{"formula": "La₂CoO₄", "sg": "I4/mmm", "case": "(001) in-plane biaxial strain of +1%", "measured": "unstrained La2CoO4 (Cmce): volume = 13.50 Å³/atom (diffraction)", "xc": "GGA-PBEsol", "atomic volume [Å^3/atom]": 13.0}
{"formula": "MgMn₆Ga₃As₃", "sg": "P6̄m2", "case": "(0001) in-plane biaxial strain of +0.8%", "xc": "GGA-PBE", "(0001) out-of-plane strain [%]": -0.330}
{"formula": "ordered In₀.₇₅Ga₀.₂₅Se", "sg": "P3m1", "xc": "PBE+D3(BJ)", "electron effective mass [m_e]": 0.07}
{"formula": "VW₃S₂Se₆", "sg": "Pm", "xc": "PBE+D3(BJ)", "atomic volume [Å^3/atom]": 18.9}